In5Al2P6As (Imm2, No. 44), Hg at the Al position (next to 4 P), on 1 of 4 sublattice sites; PBE; substitution energy E_sub: 2.09 eV
GeSi3 (11-20) (R3m, No. 160), H-terminated 5.8 Å slab; PBE0@PBE; calculated direct gap Eg,dir: 2.798 eV
MoSSe, ultrathin sheet; PBEsol (remark: doubtful); ionization potential (IP): 5.43 eV
rock-salt MgS (001), 12.9 Å slab; MACE-MPA-0 (machine-learned potential); γ_surf: 0.38 J/m2
β-NaFeO2-type LiGaS2 (100), 13.1 Å slab; PBE+D3(BJ); ionization potential (IP): 6.09 eV
α-MgCl2 (R-3m), sheet, 2 layers; PET-MAD-S 1.6+D3(BJ) (machine-learned potential); cleavage energy: 0.23 J/m2
SrAu5 (P6/mmm, No. 191); PBEsol; ΔHf: -0.43 eV per atom
BaSnS2 (P21/c, No. 14); HSE06@PBE; calculated direct gap Eg,dir: 2.451 eV; vs measured: band gap = 2.4 eV (monoclinic)
cubic AlN (F-43m, No. 216); PBE; lattice parameter a: 4.403 Å; calculated density: 3.190 g/cc; mean nearest-neighbour (NN) spacing: 1.906 Å; average distance d_avg from Al to the 4 nearest atoms: 1.906 Å; vs measured: a = 4.37 Å (zincblende); AlN (P63mc): density = 3.3 g/cm³ (ceramic, 99% purity)
HfZrGeSiO8 (I-4, No. 82); PBE; ΔHf: -2.78 eV per atom
RuCuAl4 (I422, No. 97), Cd at the Al position, x_Cd = 25%; PBEsol (remark: doubtful: the cells may differ in a second way, such as a distortion that only some of them made, so their differences needn't come from the stated change); mean density of states in a window of roughly ±0.4 eV centred on EF: 0.430 states/eV per atom
Ge2ScSbTe5 (010) (Cm, No. 8), 11.9 Å slab; PBE; ionization potential (IP): 4.67 eV
Cd5S2SeTe2 (Cm, No. 8), As at the Te position (site 2 of 2), on 1 of 6 sublattice sites; PET-OMat-S (machine-learned potential); substitution energy E_sub: 1.16 eV
BiSbSe3 (100) (Pnma, No. 62), 17.4 Å slab; PBE; electron affinity: 4.38 eV
Al3BAs4 (P3m1, No. 156); MS2; calculated bandgap energy: 0.70 eV
CoNi2Si6 (Immm, No. 71), Sb at the Si position (next to 2 Co and 2 Ni), on 1 of 24 sublattice sites; PBEsol; lattice parameter a: 3.816 Å; cell length b: 5.384 Å; lattice parameter c: 11.45 Å; ⟨dNN⟩ (dopant site, 4-fold coordination): 2.431 Å; per-atom volume change ΔV/V0: 2.712 %
TaW (Cmme, No. 67); PBEsol; atomic volume: 16.5 Å3/atom
InAlPSb (P3m1); PBE; B0: 51 GPa
ZrWN2 (11-20) (P-6m2, No. 187), 7.3 Å slab; BLYP; mean density of states in a window of roughly ±0.2 eV centred on EF: 0.284 states/eV per atom
Au4N3BrCl2 (C2); PBE+D3(BJ) (remark: doubtful: it includes the strain energy of another functional's geometry); ΔHf: 0.79 eV per atom
tetragonal YBa2Cu3O6 (P4/mmm), (101) surface, 11.1 Å film; PW91; workfunction: 3.83 eV
GeSb (001) (Fm-3m, No. 225), 5.7 Å slab; MS2; calculated bandgap energy: 0.00 eV
YInAlN3 (P3m1, No. 156); PBE; lattice parameter a: 3.263 Å; lattice parameter c: 7.866 Å
FeCoSeTe (Pmm2, No. 25); LDA; calculated bandgap energy: 0.00 eV
HfSnS4 (Imma, No. 74), Al at the Sn position, on 1 of 4 sublattice sites; PBE (remark: doubtful: it includes the strain energy of another functional's geometry); substitution energy E_sub: -0.77 eV
HfO2 (100) (P42/nmc, No. 137), 5.3 Å slab; PBE; electron affinity: 2.04 eV; vs measured: HfO2 (phase not stated): electron affinity = 2.5 eV
B2NP (P3m1, No. 156); PET-OMAD-S (machine-learned potential); Hill-averaged shear modulus GH: 161.4 GPa; Hill-averaged Young's modulus: 386.9 GPa; c11: 378.6 GPa; c12: 83.32 GPa; c13: 108.9 GPa; c33: 618.4 GPa
hcp Ru (P63/mmc, No. 194), Co on a lattice site, x_Co = 4.17%; LDA; net spin magnetisation per cell: 0.004 μ_B; largest atomic spin magnetic moment: 0.003 μ_B
KFe2As2 (101) (I4/mmm, No. 139), 3.6 Å slab; revPBE; total magnetic moment per atom: 0.87 Bohr magnetons per atom
ScZnInO4 (11-20) (R3m, No. 160), 6.9 Å slab; LDA; ionization potential (IP): 5.85 eV
KHgSb (P63/mmc); PBEsol; lattice parameter a: 4.802 Å; calculated density: 5.968 g/cc; mean nearest-neighbour (NN) spacing: 3.097 Å; shortest interatomic contact: 2.772 Å; vs measured: a = 4.78, c = 10.22 Å (powder diffraction)
GeSb2S4 (R3m, No. 160), Sn at the Sb position (site 1 of 2), on 1 of 8 sublattice sites; rev-vdW-DF2; calculated maximum gap around the Fermi energy: 0.202 eV; calculated energy gap between occupied and unoccupied states: 0.000 eV